According to HSE06@PBE, Zn2GeSiN4 (P21) (shear strain of +4.5% between the [001] and [010] directions) has a theoretical bandgap of 4.09 eV.

According to PBEsol, ScGaAl2N4 (Pm) (+1.5% uniaxial deformation along [010]) has a mean atomic volume of 11.6 A^3/atom.

At the MACE-MPA-0 (machine-learned potential) level, W3Nb (Cmmm) shows a mean atomic volume of 16.5 A^3/atom.

At the MACE-MPA-0 (machine-learned potential) level, ZrTaCN (P4/mmm) shows an isotropic shear modulus μ (Hill approximation) of 170.7 GPa, a Hill-averaged Young's modulus of 435.1 GPa, a second-order elastic constant C11 of 535.5 GPa, a second-order elastic constant C12 of 259.8 GPa, a second-order elastic constant C13 of 173.1 GPa and a second-order elastic constant C33 of 605.6 GPa.

According to PBE, Ir2RuPtSi8 (Pmm2) has a mean atomic volume of 15.7 A^3/atom.

According to SevenNet-l3i5 (machine-learned potential), In3Ag5O4 (Pm) has a lowest zone-center optical phonon frequency (negative if imaginary) of -41.04 cm^-1.

According to PBEsol, K2NiF4-type strontium orthostannate (I4/mmm) (under biaxial strain of +1% in the (001) plane, other dimensions fixed) has an electron effective mass of 0.35 m0.

According to PBEsol, δ-tantalum nitride has an average Fermi velocity of 10.15 10⁵ m/s.

According to PBE, Ge3Hf3N8 (P-6) (remark: doubtful) has a formation energy of -0.65 eV atom⁻¹.

According to PET-OMat-S (machine-learned potential), IrCo2Ni (P3m1) (+1% uniaxial strain along [1-100], other dimensions held) has an E_strained − E_unstrained of 1.423 meV/atom and a σ (uniaxial, tension positive) of 3.715 GPa.

According to PBEsol, Mn2FeNi (P4/mmm) has a net magnetic moment μ of 1.86 μB per atom.

According to EAM (force field), Ti3Cu2Al (Pmmn) (+2.4% uniaxial deformation along [010]) (remark: doubtful: it relaxed to a cell whose proportions differ from the given one's by over 8%) has a mean atomic volume of 15.7 A^3/atom.

According to PBE+D3(BJ), AuInCl4 (C2/m) (remark: doubtful) has an orientationally averaged effective hole mass (harmonic average) of 3.512 m0.

At the PBE+D3(BJ) level, W3MoS8 (Pmm2) (-0.8% biaxial strain in the (010) plane) shows a distance from W to its farthest first-shell neighbor of 2.403 Å and an out-of-plane strain ε⊥ for the (010) orientation of 0.267 %.

According to PBE, SnGeSi2O8 (P3) ((0001)-plane biaxial strain: +1.6%) has an orientationally averaged effective hole mass (harmonic average) of 2.638 m0, an E_strained − E_unstrained of 1.266 meV/atom and a half-trace of the in-plane stress tensor (compression negative) of 0.939 GPa.

As measured, ZnS (F-43m) has a shear modulus of 31.5 GPa (295 K, Voigt-Reuss-Hill average of measured elastic constants). As measured, ZnS (phase not stated) has a Young's modulus of 75 GPa (single crystal). According to PBEsol, zinc sulfide (P63/mmc) has an isotropic shear modulus μ (Hill approximation) of 13.80 GPa, a Hill-averaged Young's modulus of 39.55 GPa and an energy relative to the P63mc (form 1) phase of 293.5 meV/atom.

At the PW91 level, lanthanum scandate (I4/mcm) shows an orientationally averaged effective hole mass (harmonic average) of 0.803 m0.

According to PBEsol, a nanosheet of lead(II) oxide has an IP of 4.69 eV.

According to PBEsol, RuPtS4 (Cmmm) has a mean atomic volume of 17.5 A^3/atom.

At the PET-OMAD-S+D3(BJ) (machine-learned potential) level, CdZrCSe (P3m1) shows a formation energy of 0.23 eV atom⁻¹.

At the PET-OMat-S (machine-learned potential) level, TaWS8 (P422) shows a lowest zone-center optical phonon frequency (negative if imaginary) of -128.8 cm^-1.

At the GFN1-xTB (tight binding) level, 3R-molybdenum diselenide (remark: doubtful: it relaxed to a cell whose proportions differ from the given one's by over 8%) shows a mean atomic volume of 20.2 A^3/atom.

According to vdW-DF-cx, MnAu2 (I4/mmm) has a mean atomic volume of 16.2 A^3/atom.

At the MACE-MPA-0+D3(BJ) (machine-learned potential) level, beta-gallium(II) sulfide (P63/mmc) ((0001)-plane biaxial strain: -0.75%) shows an E_strained − E_unstrained of 1.165 meV/atom and a half-trace of the in-plane stress tensor (compression negative) of -1.155 GPa.

At the PET-MAD-S 1.6 (machine-learned potential) level, InBSb2 (R3m) shows a compression modulus of 53 GPa.

According to LDA, Sn2Ge3Si7 (Cm) has an electronic density of states near the Fermi level (within about 0.4 eV) of 0.169 states/eV per atom.

At the TPSS level, MoW2N3 (P-62c) shows a mean atomic volume of 10.2 A^3/atom.

At the MACE-MPA-0 (machine-learned potential) level, InGaS3 (R-3) (+0.75% uniaxial deformation along [0001]) shows a mean atomic volume of 20.7 A^3/atom.

At the PET-OMat-S (machine-learned potential) level, Zn2As3I (C2/c) (-0.75% uniaxial deformation along [010]) shows a mean atomic volume of 24.3 A^3/atom.

At the r2SCAN level, SnSi2CGe2 (I-4m2) shows a formation energy of 0.43 eV atom⁻¹.

At the r2SCAN level, Na3VP2Cl2 (Fmm2) (remark: doubtful) shows an electron effective mass of 3.45 m0.

At the PBEsol level, VMoN2 (P-6m2) ((0001)-plane biaxial strain: -1%) (remark: without LO-TO splitting) shows a highest phonon wavenumber at q = 0 (without LO–TO splitting) of 662 cm^-1.